compound, space group, case, theory, result, measured
AgInSeTe, "I2_12_12_1, orthorhombic", -, HSE06, a 6.302 Å; lattice parameter b 6.417 Å; cell parameter along the c axis 12.33 Å; crystallographic density Dx 5.717 g/cm³; average nearest-neighbor distance 2.688 Å; mean bond length at the Se site for 4-fold coordination 2.667 Å, -
Cd6Zn2SSe7, "P3m1, trigonal", +3% biaxial strain in the (0001) plane, HSE06, a 4.365 Å; cell parameter along the c axis 27.21 Å; crystallographic density Dx 5.141 g/cm³; average nearest-neighbor distance 2.593 Å; minimum distance from Cd to its nearest neighbors 2.552 Å; distance from Cd to its farthest first-shell neighbor 2.672 Å, -
YAgS2, "P2/m, monoclinic", -, PBEsol, "a 6.483 Å; lattice parameter b 3.997 Å; cell parameter along the c axis 6.888 Å; crystallographic density Dx 4.856 g/cm³; average nearest-neighbor distance 2.545 Å; ∠(a, c) of the conventional cell 91.13 degrees", -
Cs2SeI4, "I4/mmm, tetragonal", +2.4% biaxial strain in the (001) plane, r²SCAN, a 8.660 Å; cell parameter along the c axis 10.14 Å; crystallographic density Dx 3.722 g/cm³; average nearest-neighbor distance 3.164 Å; minimum distance from Se to its nearest neighbors 2.837 Å; distance from Se to its farthest first-shell neighbor 2.837 Å, -
MgHfAg4, Cmmm, at 3 GPa, r²SCAN, a 4.858 Å; lattice parameter b 8.850 Å; cell parameter along the c axis 4.883 Å; crystallographic density Dx 10.04 g/cm³; average nearest-neighbor distance 2.840 Å; minimum distance from Hf to its nearest neighbors 2.840 Å, -
dizirconium silicide, "I4/mcm, tetragonal", -1.6% biaxial strain in the (001) plane, r²SCAN, a 6.522 Å; cell parameter along the c axis 5.352 Å; crystallographic density Dx 6.142 g/cm³; average nearest-neighbor distance 2.759 Å; minimum distance from Si to its nearest neighbors 2.676 Å; distance from Si to its farthest first-shell neighbor 2.800 Å, "unstrained Zr2Si (C16, I4/mcm): density 5.96 g/cm³ (calculated from X-ray cell); unstrained Zr2Si (tetragonal, I4/mcm): a = 6.609 Å"
Ti3Fe2Zn, P4/mmm, -, r²SCAN, a 2.964 Å; cell parameter along the c axis 9.220 Å; crystallographic density Dx 6.574 g/cm³; average nearest-neighbor distance 2.572 Å; mean bond length at the Zn site for 14-fold coordination 2.833 Å, -
BaCaIrAgN, "Imma, orthorhombic", +0.5% biaxial strain in the (001) plane, r²SCAN, a 7.573 Å; lattice parameter b 7.655 Å; cell parameter along the c axis 7.767 Å; crystallographic density Dx 7.250 g/cm³; average nearest-neighbor distance 2.515 Å; minimum distance from Ag to its nearest neighbors 3.319 Å, -
Li2CuAs, "F-43m, cubic", -, r²SCAN, a 5.931 Å; crystallographic density Dx 4.849 g/cm³; average nearest-neighbor distance 2.568 Å, -
TiNiGa, "P-62m, hexagonal", -, r²SCAN, a 6.738 Å; cell parameter along the c axis 3.118 Å; crystallographic density Dx 7.164 g/cm³; average nearest-neighbor distance 2.485 Å; minimum distance from Ga to its nearest neighbors 2.408 Å; distance from Ga to its farthest first-shell neighbor 2.477 Å, "a = 6.798, c = 3.167 Å (diffraction)"
D022 TaPd3, "I4/mmm, tetragonal", -, r²SCAN, a 3.895 Å; cell parameter along the c axis 8.006 Å; crystallographic density Dx 13.68 g/cm³; average nearest-neighbor distance 2.754 Å, "a = 3.88, c = 7.978 Å (diffraction)"
ZrTiTa4Mo6, "C2/m, monoclinic", at 2.5 GPa, r²SCAN, a 9.066 Å; lattice parameter b 6.411 Å; cell parameter along the c axis 7.208 Å; crystallographic density Dx 12.02 g/cm³; average nearest-neighbor distance 2.765 Å; minimum distance from Ta to its nearest neighbors 2.759 Å, -
Ag2CuAsS4, "I-4, tetragonal", -, r²SCAN, a 5.696 Å; cell parameter along the c axis 10.34 Å; crystallographic density Dx 4.774 g/cm³; average nearest-neighbor distance 2.312 Å, -
Ga2Al2P3As, "R3m, rhombohedral", -, r²SCAN, a 3.901 Å; cell parameter along the c axis 38.23 Å; crystallographic density Dx 3.572 g/cm³; average nearest-neighbor distance 2.377 Å, -
lead(II) titanate, "P2_1/m, monoclinic", -1.5% biaxial strain in the (100) plane, r²SCAN, a 6.233 Å; lattice parameter b 3.782 Å; cell parameter along the c axis 6.578 Å; crystallographic density Dx 6.705 g/cm³; average nearest-neighbor distance 1.911 Å; minimum distance from O to its nearest neighbors 1.748 Å, unstrained PbTiO3 (P4mm): density 7.9 g/cm³ (single crystal)
YHfP2, "C2/m, monoclinic", -, r²SCAN, a 6.628 Å; lattice parameter b 3.826 Å; cell parameter along the c axis 6.698 Å; crystallographic density Dx 6.820 g/cm³; average nearest-neighbor distance 2.683 Å; mean bond length at the Hf site for 6-fold coordination 2.649 Å, -
1T-HfSe2, P-3m1, +0.5% uniaxial strain along [0001], r2SCAN+D3(BJ), a 3.743 Å; cell parameter along the c axis 6.230 Å; crystallographic density Dx 7.391 g/cm³; average nearest-neighbor distance 2.662 Å; minimum distance from Hf to its nearest neighbors 2.662 Å; distance from Hf to its farthest first-shell neighbor 2.662 Å, "unstrained HfSe2 (CdI2 type, P-3m1): a = 3.748 Å; unstrained HfSe2 (P-3m1): density 7.46 g/cm³"
InGaP2, "Cm, monoclinic", -, r²SCAN, "a 14.95 Å; lattice parameter b 3.993 Å; cell parameter along the c axis 9.557 Å; crystallographic density Dx 4.471 g/cm³; average nearest-neighbor distance 2.410 Å; ∠(a, c) of the conventional cell 105.7 degrees", -
Ba3SSe2, "P-3m1, trigonal", -, HSE06, a 4.636 Å; cell parameter along the c axis 11.37 Å; crystallographic density Dx 4.724 g/cm³; average nearest-neighbor distance 3.268 Å; mean bond length at the Ba site for 6-fold coordination 3.280 Å, -
Al4PAs3, R3m, +1% biaxial strain in the (0001) plane, r²SCAN, a 4.017 Å; cell parameter along the c axis 38.78 Å; crystallographic density Dx 3.342 g/cm³; average nearest-neighbor distance 2.433 Å; minimum distance from As to its nearest neighbors 2.457 Å; distance from As to its farthest first-shell neighbor 2.460 Å, -
Ti3WCo2, "P4/mmm, tetragonal", -, r²SCAN, a 3.043 Å; cell parameter along the c axis 9.035 Å; crystallographic density Dx 8.841 g/cm³; average nearest-neighbor distance 2.607 Å; mean bond length at the W site for 8-fold coordination 2.677 Å, -
TiIrPt2, "P4/mmm, tetragonal", -, r²SCAN, a 3.861 Å; cell parameter along the c axis 3.952 Å; crystallographic density Dx 17.76 g/cm³; average nearest-neighbor distance 2.730 Å; mean bond length at the Pt site for 12-fold coordination 2.752 Å, -
Sr2PdCu, "R3m, rhombohedral", -2% biaxial strain in the (11-20) plane, r²SCAN, a 4.321 Å; cell parameter along the c axis 22.95 Å; crystallographic density Dx 4.559 g/cm³; average nearest-neighbor distance 2.820 Å; minimum distance from Pd to its nearest neighbors 2.502 Å; distance from Pd to its farthest first-shell neighbor 2.523 Å, -
LiAgSe, "Pmn2_1, orthorhombic", -, r²SCAN, a 4.247 Å; lattice parameter b 6.323 Å; cell parameter along the c axis 4.491 Å; crystallographic density Dx 5.336 g/cm³; average nearest-neighbor distance 2.567 Å; mean bond length at the Se site for 7-fold coordination 2.615 Å, -
ScRh3B2, P6/mmm, -, r²SCAN, a 5.340 Å; cell parameter along the c axis 3.050 Å; crystallographic density Dx 8.274 g/cm³; average nearest-neighbor distance 2.315 Å; mean bond length at the Rh site for 4-fold coordination 2.168 Å, -
CN, Pnnm, -, r²SCAN, a 3.933 Å; lattice parameter b 5.292 Å; cell parameter along the c axis 2.363 Å; crystallographic density Dx 3.513 g/cm³; average nearest-neighbor distance 1.426 Å, "a = 3.935 Å (single crystal, synchrotron single-crystal XRD, on the paper's own axes)"
SrAuIn2Ge, "I4mm, tetragonal", -0.5% uniaxial strain along [110], r²SCAN, a 4.545 Å; cell parameter along the c axis 11.89 Å; crystallographic density Dx 7.935 g/cm³; average nearest-neighbor distance 2.810 Å; minimum distance from Au to its nearest neighbors 2.519 Å; distance from Au to its farthest first-shell neighbor 2.799 Å, -
BeZn3Se4, Pm, +1.6% biaxial strain in the (010) plane, r²SCAN, a 6.535 Å; lattice parameter b 3.861 Å; cell parameter along the c axis 6.893 Å; crystallographic density Dx 4.975 g/cm³; average nearest-neighbor distance 2.367 Å; minimum distance from Zn to its nearest neighbors 2.430 Å, -
AlB4N5, "I-4m2, tetragonal", -, r²SCAN, a 2.646 Å; cell parameter along the c axis 19.16 Å; crystallographic density Dx 3.472 g/cm³; average nearest-neighbor distance 1.614 Å; minimum distance from N to its nearest neighbors 1.590 Å; distance from N to its farthest first-shell neighbor 1.598 Å, -
Pb2CaSbBr2Cl, "P4/mmm, tetragonal", -, r²SCAN, a 6.177 Å; cell parameter along the c axis 6.292 Å; crystallographic density Dx 5.336 g/cm³; average nearest-neighbor distance 3.089 Å, -
copper zinc tin selenide, "I-42m, tetragonal", -, r²SCAN, a 5.689 Å; cell parameter along the c axis 11.42 Å; crystallographic density Dx 5.634 g/cm³; average nearest-neighbor distance 2.438 Å, "a = 5.681, c = 11.34 Å (stannite, 300 K), density 5.67 g/cm³ (stannite, 298 K)"
Ti4ZnCoN2, "Amm2, orthorhombic", -2.4% biaxial strain in the (010) plane, PBEsol, a 4.043 Å; lattice parameter b 2.966 Å; cell parameter along the c axis 15.12 Å; crystallographic density Dx 6.295 g/cm³; average nearest-neighbor distance 2.126 Å; minimum distance from Ti to its nearest neighbors 2.016 Å, -